DFT results

As measured, bulk SiO2 (quartz, P3121) has a band gap of 9.0 eV (approximate).
Task: estimate the PBE0@PBE result for alpha-quartz SiO<sub>2</sub>(0001) (space group P3<sub>2</sub>21, No. 154) (9.1 Å slab).
Answer: theoretical band gap 6.40 eV

When TiSi2 (Fddd) is measured, the work function is 4.53 eV (photoemission in ultrahigh vacuum).
Task: estimate the AM05 result for the (010) surface of C54 TiSi2 (space group Fddd) (6.2 Å film).
Answer: work function 4.51 eV

Q: What does LDA give for Li<sub>2</sub>BiNbO<sub>6</sub>(11-20) (space group R-3, No. 148) (10.3 Å slab)?
A: The mean distance to the nearest neighbour is 1.926 Å, the distance between the film's outermost nuclei is 9.618 Å and the shortest distance between two atoms is 1.767 Å.

Q: What does SevenNet-l3i5 (machine-learned potential) give for HfWC(11-20) (space group P3m1, No. 156) (7.7 Å slab)?
A: The surface energy is 2.92 J/m².